Simulation summary

DFT-PBEsol gives the (110) facet of orthorhombic Fe3NiB2 [Fmm2] (3.6 Å slab) a density of states N(E) averaged over approximately E_F ± 0.2 eV of 0.716 states/eV per atom, an electron spin polarization in an energy window around E_F of -35.56 % and a largest single-site spin moment (m_max) of 2.456 μ_B.
DFT-r2SCAN gives a neutral N vacancy in hexagonal TaMoN2 [P63/mmc] (32 atoms per supercell) a mean outward relaxation of the nearest neighbours around the defect of 0.041 angstrom and a maximum host-atom displacement of 0.099 angstrom.
DFT (LDA) gives ilmenite-type MgGeO3 [R-3] a static dielectric constant ε_0 of 10.1. In the lab, MgGeO3 (Pbca) shows a static permittivity of 6.8 (polycrystal, microwave dielectric measurement).
DFT-PBE gives Hg2Mg5ZnS4Se4 [P1] a ΔE_f of -0.95 eV/atom.
DFT-HSE06 predicts that the (010) surface of MgZn2O3 [Imm2] (19.6 Å film) has an electron affinity of 3.99 eV.
DFT-PBEsol gives rhombohedral RuCu [R-3m] a density of states N(E) averaged over approximately E_F ± 0.2 eV of 1.117 states/eV per atom and a mean magnitude of the group velocity on the Fermi surface of 4.009 10⁵ m/s.
PW91 gives rhombohedral Ni3SnPbS2 [R-3m] (remark: doubtful) a density of states N(E) averaged over approximately E_F ± 0.4 eV of 0.475 states/eV per atom.
DFT (LDA) gives orthorhombic YCu2 [Imma] (remark: doubtful: it includes the strain energy of another functional's geometry) a ΔE_f of -0.27 eV/atom.
DFT-PBE gives the (100) facet of orthorhombic Ti2IrNiGe2 [Pmn21] (5.8 Å slab) a work function of 4.49 eV.
DFT-PBEsol predicts that a Zn dopant on an In site (site 2 of 2) in rhombohedral InGa2As3 [R3] (site fraction 1/4) has a cell parameter a of 7.010 angstrom, a lattice constant c of 20.20 angstrom, an avg. dopant–NN distance (4 neighbors) of 2.427 angstrom and a relative change in volume per atom of -2.357 %.
AM05 gives a neutral Kr interstitial in TaNbP2 [Cm] (36-atom cell, from the pure elements) (remark: doubtful: it includes the strain energy of another functional's geometry) an E_form of 11.21 eV.
PET-OMat-S (machine-learned potential) predicts that a neutral N vacancy (next to 2 Hf and 4 Ti) in HfTiN2 [Pmmn] (32-atom cell, from the pure elements) has an E_form of 3.26 eV.
DFT-PBE gives the (100) facet of tetragonal InGa4 [P4/nbm] (11.4 Å slab) a work function of 3.96 eV.
DFT-r2SCAN predicts that cubic Cs3CoF6 [Fm-3m] (remark: not the ground state) has a largest single-site spin moment (m_max) of 3.116 μ_B.
DFT (LDA) gives the (001) facet of monoclinic CsSbO2 [C2/c] (4.7 Å slab) (remark: doubtful: it includes the strain energy of another functional's geometry) a surface energy γ of 0.36 J/m^2.
DFT-PBEsol predicts that a (110) film of GaP (about 12 Å thick, with As for the outermost P) has an ionisation energy of 5.10 eV.